DFT results

Within Boltzmann equation in r²SCAN+rVV10, with Sr's mass set to 137.3, Sr4SiP4 (space group P-43n) (temperature: 300, mass of: Sr, mass: 137.3) is found to have a share of κ_lat due to interband phonon tunnelling at 300 K (r2SCAN, Boltzmann equation, mass substitution on one element) of 8.46 %, a 4-phonon to total scattering rate ratio τ_4ph⁻¹/τ_tot⁻¹ for heat-carrying modes with one element's mass rescaled (phonon BTE, r2SCAN, 300 K) of 5.0 %, a mean free path above which phonons carry half of the heat at 300 K (Boltzmann transport equation, r²SCAN, altered mass for one element) of 156.7 nm, a r2SCAN phonon thermal conductivity in the a direction at 300 K from Boltzmann transport theory with one element's mass artificially altered of 4.43 W/m·K, a b-axis lattice thermal conductivity at 300 K (BTE, r2SCAN) with the atomic mass of one element changed of 4.43 W/m·K and a phonon thermal conductivity in the c direction at 300 K from the BTE with r2SCAN force constants and one element assigned a different mass of 4.43 W/m·K.

CuV2O6 (space group P-1) (temperature: 300) was studied in hybrid DFT (HSE06) (remark: without scattering by spins), where its κ_ph at 300 K along the most thermally conductive direction, from the BTE at the HSE06 level equals 6.51 W/m·K, its Tr(κ_L)/3 of the isotope-pure crystal at 300 K from the phonon Boltzmann equation with HSE06 equals 4.48 W/m·K, its a-axis lattice thermal conductivity at 300 K (BTE, HSE06) equals 6.12 W/m·K, its lattice thermal conductivity κ_b at 300 K from HSE06 BTE calculations equals 4.30 W/m·K and its BTE-predicted c-direction phonon thermal conductivity κ_ph at 300 K in HSE06 equals 3.85 W/m·K.

HfTi3O8 (space group P2/c) was studied in hybrid DFT (HSE06), where its calculated band gap equals 4.48 eV.

V2GeN (space group P63/mmc) was studied in DFT (r2SCAN), where its max. atomic moment equals 1.00 μB, its J_s equals 0.00 T, its modulus of the electron spin polarization P(E_F) equals 0.00 % and its energetic preference for ferromagnetism over the lowest-lying alternative ordering equals -45 meV per magnetic atom.

MgCdZn2Se4 (space group I-42m) was studied in a fit to the RPA's screening (on r²SCAN's bands), where its range-separation parameter μ equals 1.18 Å⁻¹.

Within DFT (r2SCAN), a (110)-oriented Bi12RuO20 surface (space group I23) is found to have a VBM depth below vacuum of 3.82 eV.

Ti3GaO (space group Pm-3m) was studied in Meep, on r²SCAN, where its dense L/S contrast of the mask equals 91.5 % and its mask-induced best-focus difference between two pitches equals 13.8 nm.

TaRu3 (space group P-6m2) was studied in DFT (r2SCAN), where its atomic volume equals 14.6 Å³/atom.

triclinic potassium gadolinium molybdate was studied in r²SCAN+U, where its bulk elastic modulus equals 51 GPa.

SrLaZnRuO6 (space group Pc) was studied in r²SCAN, with HSE06's ε∞, where its static dielectric constant ε_0 equals 25.6.

YAB (yttrium aluminum borate) (space group R32) was studied in r²SCANh, where its calculated minimum direct band gap equals 7.15 eV, its calculated E_gap with SO coupling equals 7.10 eV, its calculated density equals 3.77 g/cm^3 and its decomposition energy (negative if stable) equals -18 meV per atom. In the lab, it shows an optical gap of 7.5 eV (ultraviolet transmission cutoff), an optical gap of 7.29 eV (vacuum-ultraviolet transmission cutoff) and a density of 3.72 g/cm³ (huntite type, single crystal).

Within DFT (r2SCAN), TlUO2(HSeO3)(SeO3) (space group P21/c) is found to have a shear modulus μ of 12 GPa and an E of 31 GPa.

Within r²SCAN, with HSE06's ε∞, Na2MnGeO4 (space group Pc) is found to have a static dielectric constant ε_0 of 5.9.

Within r²SCAN+U, Li3Ti2V3O10 (space group P-1) is found to have an E_f of -2.72 eV per atom.

Within PBEsol, quasi-harmonic to first order, Zr6FeGa2 (space group P-62m) is found to have an average linear thermal expansion coefficient at 300 K (PBEsol) of 9.17 ppm/K, a PBEsol mean coefficient of linear thermal expansion (CLTE) between 300 and 1000 K of 9.8 ppm/K, a mode-averaged Grüneisen parameter at 300 K calculated with the PBEsol functional of 1.48 and a PBEsol thermal pressure coefficient at 300 K of 3.16 MPa/K.

Within DFT (r2SCAN), a (001)-oriented Y2AlGe3 surface (space group Pnma) is found to have a surface energy σ of 0.97 J/m².